According to HSE06, monoclinic GaNBr (C2/m) has a theoretical bandgap of 3.3 eV.

At the PBEsol level, RbCo2Se2 (I4/mmm) (on the lattice of CsCo2Se2) shows a ⟨d_NN⟩ of 2.565 Å and an average distance from the Rb site to its 20 nearest neighbors of 3.794 Å.

At the HSE06+D3(BJ) level, tetragonal EuOBr (P4/nmm) (+2.4% axial strain along [001] at fixed cross-section) (remark: doubtful) shows a theoretical bandgap of 2.2 eV.

According to BEEF-vdW, rhombohedral PbRhF₆ (R3̄) (remark: doubtful: it includes the strain energy of another functional's geometry) has a heat of formation of -2.0 eV per atom.

According to BLYP, orthorhombic Mg₂Au₂Ga (Immm) ((010)-plane biaxial strain: +1%) (remark: doubtful: it relaxed to a cell whose proportions differ from the given one's by over 8%) has a density of states within about 0.2 eV of the Fermi energy of 0.312 states/eV per atom, a strain energy of 0.072 meV per atom and a mean biaxial stress (tension positive) of 0.254 GPa.

According to PET-MAD-S 1.6 (machine-learned potential), tetragonal FrRb₂TaTe₄ (I4̄2m) (ordered variant in I4̄2m) has an atomic volume of 46 Å^3/atom.

At the MS-B86bl level, K2GeBr6 (I4/m) shows a heat of formation of -1.1 eV per atom.

At the r²SCAN level, trigonal ordered GaP₀.₅As₀.₃₇₅Sb₀.₁₂₅ (P3m1) shows a median of the optical transition energies of 4.369 eV.

According to LDA, CoAgInBi (Pmn21) (-2.25% uniaxial strain along [100]) has a density of states within about 0.2 eV of the Fermi energy of 0.587 states/eV per atom, a strain energy of 2.116 meV per atom and a uniaxial normal stress (compression negative) of -1.440 GPa.

At the N12-SX level, Y2AsSb (P3m1) shows a density of states within about 0.2 eV of the Fermi energy of 0.118 states/eV per atom.

According to r²SCAN, monoclinic PbCdSn₄S₆ (P2/m) (at 4 GPa) has a maximum first-shell S–neighbour separation r_max of 2.952 Å and a ΔV/V of -5.909 %.

According to PBEsol, a two-dimensional structure of B₂NSb has an EA of 4.4 eV.

According to PBEsol, LuZn2SbO6 (R3) has an effective mass of electrons of 0.27 mₑ.

At the HSEsol level, CaGe4O9 (C2) (+1% biaxial strain in the (010) plane) shows a theoretical min. direct gap of 4.958 eV.

At the mBEEF level, trigonal Cs₂RuF₆ (P3̄m1) shows a theoretical bandgap of 0.0 eV.

According to r²SCAN+D3(BJ), triclinic C₆H₅NO₂ (P1̄) (at 0.5 GPa) has an atomic volume of 9 Å^3/atom. Experimentally, C6H5NO2 (P-1) at ambient pressure has a volume of 9.83 Å³/atom (293 K, diffraction).